Simulation summary

Formula & Symmetry & Case & Functional & Remark & Calculated band gap [eV] & lab value \\
\hline
(010) In$_{2}$CuAuO$_{4}$ surface & C2/m & 5.0 Å film & PBE+D3(BJ) & - & 0.2 & - \\
yttrium(III) oxide & R-3c & - & HSE06@PBE & - & 6.1 & Y2O3 (cubic, Ia-3): band gap 5.6 eV \\
Mg4SSe3 & P-6m2 & (11-20) surface, 4.5 Å film & LDA & - & 2.5 & - \\
Bi$_{5}$SbTe$_{9}$ & Cm & two-dimensional crystal, 1 layer & PBE+D3(BJ) & - & 0.9 & - \\
Sn$_{3}$TiS$_{4}$Te$_{2}$Se$_{2}$ & Cm & - & HSEsol & - & 0.0 & - \\
(101) ThCr2Si2-type Co$_{2}$BaAs$_{2}$ surface & - & 11.4 Å film & LDA & - & 0.0 & bulk Co2BaAs2 (I4/mmm): band gap 0 eV (a metal, no gap) \\
AuCuSn$_{2}$ & P-3m1 & - & r²SCAN & - & 0.0 & - \\
InSb3Se2Te4 & Pm & sheet, 2 layers & HSE06 & - & 0.3 & - \\
ordered Sn$_{0.5}$Si$_{0.5}$O$_{2}$ & P-42$_{1}$m & - & HSE06@PBE & - & 3.9 & - \\
(11-20) PdCo surface & R-3m & 8.0 Å film & LDA & - & 0.0 & bulk Pd0.5Co0.5 (alloy): band gap 0 eV (metallic, no gap) \\
(001) zirconium disilicide surface & Cmcm & 9.2 Å film & r²SCAN & - & 0.0 & bulk ZrSi2 (Cmcm): band gap 0 eV (metallic, no gap) \\
(001) rock-salt ytterbium(II) sulfide surface & Fm-3m & 17.0 Å film & PBE+D3(BJ) & 4f levels left out & 1.9 & bulk YbS (Fm-3m): band gap 1.0 eV (approximate) \\
Zr$_{3}$Si$_{2}$ & - & (100) slab, about 11 Å thick & LDA & - & 0.0 & - \\
(110) NbTaHfC$_{3}$ surface & I4mm & 4.5 Å film & PBEsol & - & 0.0 & - \\
cerussite (PbCO3) & Pnma & (010) surface, 7.7 Å film & HSE06@PBE & - & 5.1 & bulk PbCO3 (Pnma): band gap 4.4 eV \\
Mo$_{2}$SSe$_{2}$Te & P2$_{1}$/m & two-dimensional crystal, 2 layers & r²SCAN & - & 1.3 & - \\
(100) Ga$_{2}$AlPAs$_{2}$ surface & Imm2 & 8.0 Å film & HSE06@PBE & - & 1.8 & - \\
(110) zinc-blende aluminium antimonide surface & - & 10.9 Å film & PBEsol & - & 0.4 & bulk AlSb (F-43m): band gap 1.65 eV (indirect) \\
NaLiTi4O8 & F-43m & - & AM05 & - & 0.0 & - \\
Ga$_{3}$ScO$_{6}$ & R3 & - & PW91 & - & 3.3 & - \\
GaInSc$_{2}$Si$_{4}$O$_{14}$ & C2 & - & HSEsol & - & 5.7 & - \\
(010) monoclinic calcium acetylide-II surface & - & 6.1 Å film & LDA & - & 1.7 & - \\
ordered SnSe$_{1.5}$S$_{0.5}$ & - & two-dimensional crystal & HSE06 & - & 1.5 & - \\
(11-20) AlInO$_{3}$ surface & R3c & 5.2 Å film & PBE & - & 1.5 & - \\